{"formula": "GeCr₂SiTe₆", "sg": "R3, no. 146", "case": "freestanding sheet, 2-layer", "xc": "PBE+D3(BJ)", "cleavage energy Ecl [J/m^2]": 0.45}
{"formula": "Sn₈PdCu", "sg": "C222, no. 21", "xc": "r²SCAN", "mean nearest-neighbour (NN) distance of palladium for a coordination number of 8 [angstrom]": 2.810}
{"formula": "2H-SnS₂", "xc": "revTPSS", "remark": "doubtful: it includes the strain energy of another functional's geometry", "E_f [eV/atom]": -0.48, "experiment": "formation enthalpy -153.6 kJ/mol (298 K)"}
{"formula": "Ge₂AsP", "case": "Si(As) (site 3 of 3) in a sheet, 11.1% Si-doped", "xc": "PBE+D3(BJ)", "total magnetization of the cell [Bohr magnetons]": 1, "largest local magnetic moment (spin contribution) [Bohr magnetons]": 0.527}
{"formula": "Ge3Si3N8", "sg": "R3", "case": "neutral Si vacancy, 28-atom cell, from the pure elements", "xc": "RPBE", "remark": "doubtful: it includes the strain energy of another functional's geometry", "defect formation energy [eV]": 8.91}
{"formula": "HfGeO₄", "sg": "I4₁/a, no. 88", "case": "Al(Ge), site fraction 1/4", "xc": "PBEsol", "ΔE_sub [eV]": -1.17}
{"formula": "orthorhombic CrVO4", "sg": "Cmcm", "xc": "LDA", "atomic volume [Å^3/atom]": 10.9, "experiment": "volume 11.38 Å³/atom (diffraction)"}
{"formula": "GaYInScN₄", "sg": "P2/m, no. 10", "case": "In(Sc) (q = 0), calculated in a cell of 32 atoms", "xc": "optB88-vdW", "calculated largest gap near EF [eV]": 0.268, "calculated E_LUMO − E_HOMO [eV]": 0.268}
{"formula": "C14 Al₂Hf", "sg": "P6₃/mmc, no. 194", "xc": "PBEsol", "remark": "doubtful: the average over energy may be far from the value at the Fermi level itself, and can even change the other way", "N(E) within ~0.4 eV of EF [states/eV per atom]": 0.356}
{"formula": "WGeSi", "sg": "I4mm, no. 107", "case": "(1 0 0) surface plane, 11.4 Å thick film", "xc": "LDA", "remark": "doubtful: it includes the strain energy of another functional's geometry", "specific surface energy [J/m^2]": 2.70}
{"formula": "Al₄Cd₂Se₇S", "sg": "R3m, no. 160", "xc": "PBE+D3(BJ)", "remark": "doubtful: it includes the strain energy of another functional's geometry", "mixing energy relative to CdAl₂S₄ and CdAl₂Se₄ in the I41/amd structure [meV per atom]": 6.382}
{"formula": "GeO₂", "sg": "I4₁/amd, no. 141", "case": "Ag(Ge), site fraction 1/10", "xc": "HSE06@PBE", "calculated E_LUMO − E_HOMO [eV]": 1.556, "total magnetization of the cell [Bohr magnetons]": 1, "largest local magnetic moment (spin contribution) [Bohr magnetons]": 0.346}
{"formula": "Mo₂SSe₃", "sg": "Cm, no. 8", "case": "freestanding sheet, 1-layer slab", "xc": "PBE+D3(BJ)", "mean distance to the closest neighbouring atom [angstrom]": 2.465, "thickness excluding van der Waals radii [angstrom]": 3.406, "unit-cell edge length a [angstrom]": 3.249, "unit-cell edge length b [angstrom]": 5.624}
{"formula": "CoCuAl", "sg": "F-43m", "case": "(110) surface, 7.7 Å film", "xc": "PBEsol", "WF [eV]": 4.45}
{"formula": "GaP", "case": "thin film exposing the (110) face, roughly 10 Å in thickness, outermost P sites occupied by Sb", "xc": "PBEsol", "WF [eV]": 4.07}
{"formula": "AlIn₂ScO₆", "sg": "Cm, no. 8", "xc": "r2SCAN+D3(BJ)-ATM", "calculated bandgap [eV]": 3.12}
{"formula": "TiAl", "sg": "P4/nmm", "case": "(100) surface, 8.4 Å film", "xc": "vdW-DF-cx", "N(E) within ~0.2 eV of EF [states/eV per atom]": 0.978}
{"formula": "Hg2TeSe", "sg": "P-4m2", "xc": "PBE", "atomic volume [Å^3/atom]": 33.7}
{"formula": "Co2Sb", "sg": "P4/nmm", "case": "(100) surface, 9.3 Å film", "xc": "PBEsol", "specific surface energy [J/m^2]": 1.55}
{"formula": "NbTa₂Ge₄Si₂", "sg": "C222, no. 21", "xc": "PBEsol", "E_f [eV/atom]": -0.44}
{"formula": "CrPI", "sg": "R3m, no. 160", "case": "freestanding sheet, 3-layer", "xc": "rev-vdW-DF2", "remark": "doubtful", "WF [eV]": 4.59}
{"formula": "KCrP2S7", "sg": "C2", "case": "neutral S interstitial, 33-atom cell", "xc": "PBE", "total magnetization of the cell [Bohr magnetons]": 9, "largest local magnetic moment (spin contribution) [Bohr magnetons]": 2.598}
{"formula": "SnMg₂Br₆", "case": "Sn(Mg) (q = 0) in a sheet, calculated in a cell of 27 atoms", "xc": "PBEsol+D3(BJ)", "conduction band minimum below the vacuum level [eV]": 3.63}
{"formula": "NbTiC₂", "sg": "R-3m, no. 166", "case": "N(C), site fraction 1/14", "xc": "WC", "remark": "doubtful: it includes the strain energy of another functional's geometry", "ΔE_sub [eV]": -1.97}